compound; symmetry; case; theory; remark; result; measured
GeSi₃O₈; C2, no. 5; +1% biaxial strain in the (001) plane; PBEsol; -; electron effective mass m* 0.63 m₀; -
cubic perovskite BaMoO₃; Pm3̄m, no. 221; -; TPSS; doubtful: the k-mesh, or the interpolation on it, may be too coarse; average DOS within approximately ±0.2 eV of the Fermi level 0.371 states/eV per atom; -
Cd3SSe2; Cm; -1% uniaxial strain along [001]; r²SCAN; -; calculated minimum direct band gap 1.196 eV; -
TiCO4; P63mc; -; PBEsol; -; "wavenumber of the lowest-lying optical phonon at the Brillouin zone centre (negative if imaginary) -73.52 1/cm; ε∞ (isotropic average) 3.228; mean long-wavelength refractive index 1.796; refractive index difference ne − no 0.008"; -
Y3GeN3O2; Fmm2; +0.75% biaxial strain in the (001) plane; r²SCAN; -; "a 9.191 Å; b 11.17 Å; length of lattice vector c 8.925 Å; crystal density 5.994 g/cm^3; mean nearest-neighbor separation 2.055 Å; minimum distance from Y to its nearest neighbors 2.224 Å"; -
Ni; -; -; r²SCAN; -; atomic volume 10.5 Å³ per atom; volume = 10.94 Å³/atom (293 K, diffraction)
zinc-blende HfC; F4̄3m, no. 216; -; PBE0@PBE; doubtful: the step to a band edge, which was taken from another method's bands, may not hold here; calculated energy band gap 1.55 eV; -
GaAlSb₂; P3m1, no. 156; -; GW (G0W0@PBE); -; calculated minimum direct band gap 0.641 eV; -
Bi₂Te₂S; -; freestanding sheet; PBEsol; -; valence band maximum below the vacuum level 5.36 eV; -
Al2GaP2As; P3m1; -1.5% biaxial strain in the (10-10) plane; PET-OMAD-S (machine-learned potential); -; atomic volume 20.7 Å³ per atom; -
GeSiO₄; Cmmm, no. 65; +0.75% biaxial strain in the (001) plane; PET-OMat-S (machine-learned potential); -; atomic volume 9.0 Å³ per atom; -
TaTi3Si4; Pmmm; -; PBEsol; -; enthalpy of formation -0.54 eV atom⁻¹; -
LaZn; Pm3̄m, no. 221; -; PBEsol; -; "average DOS within approximately ±0.2 eV of the Fermi level 0.994 states/eV per atom; Fermi-surface average of vF 4.451 10⁵ m/s; unscreened plasma energy averaged over polarisation directions 5.116 eV; ρ × λ (directional average) 10.69 10⁻¹⁶ Ω m²"; -
HgBiO₂; P6₃/mmc, no. 194; at 1.5 GPa; PBE; -; average DOS within approximately ±0.2 eV of the Fermi level 0.571 states/eV per atom; -
Cd8S5Se3; P3m1; -; TPSS; -; calculated minimum direct band gap 0.880 eV; -
GaAlO₃; P2₁, no. 4; -; HSE06@PBE; -; calculated minimum direct band gap 5.176 eV; GaAlO3 (alloy, R-3c): band gap = 6.45 eV (film, XPS energy-loss onset)
YRu3SnSi; P-6m2; +3.6% biaxial strain in the (0001) plane; PET-OMat-S (machine-learned potential); -; atomic volume 18.8 Å³ per atom; -
CoNi₃Si₈; Cmmm, no. 65; +0.5% biaxial strain in the (001) plane; MACE-MPA-0 (machine-learned potential); -; "elastic strain energy 0.539 meV atom⁻¹; ⟨σ∥⟩ (tension positive) 1.284 GPa"; -
KLaRu₂O₆; Amm2, no. 38; +3.6% biaxial strain in the (001) plane; PBEsol; -; "d_max from Ru to its first coordination shell 2.086 Å; strain perpendicular to the (001) plane -3.542 %"; -
Li₄PbSe₂I₂; P4/mmm, no. 123; +3.6% uniaxial strain along [100], other dimensions held; LDA; -; calculated minimum direct band gap 0.656 eV; -
Fe₂PtPdNi₄; Amm2, no. 38; -1% uniaxial strain along [001]; PBEsol; -; atomic volume 11.9 Å³ per atom; -
SiGe₅P₈; Pm, no. 6; at 4 GPa; PBE0; -; calculated energy band gap 1.03 eV; -
B2 CoFe; Pm-3m; -; SCAN; -; "average DOS within approximately ±0.2 eV of the Fermi level 0.352 states/eV per atom; Fermi-surface average of vF 6.018 10⁵ m/s; DOS spin polarization near EF -18.28 %; largest local spin magnetic moment μ_spin 3.060 Bohr magnetons"; ordered moment = 3.05 μB (ordered CsCl type, for Fe, approximate)
hexagonal WC; -; -3% biaxial strain in the (0001) plane; PBE; -; "average DOS within approximately ±0.2 eV of the Fermi level 0.127 states/eV per atom; elastic strain energy 55.40 meV atom⁻¹; ⟨σ∥⟩ (tension positive) -29.75 GPa"; -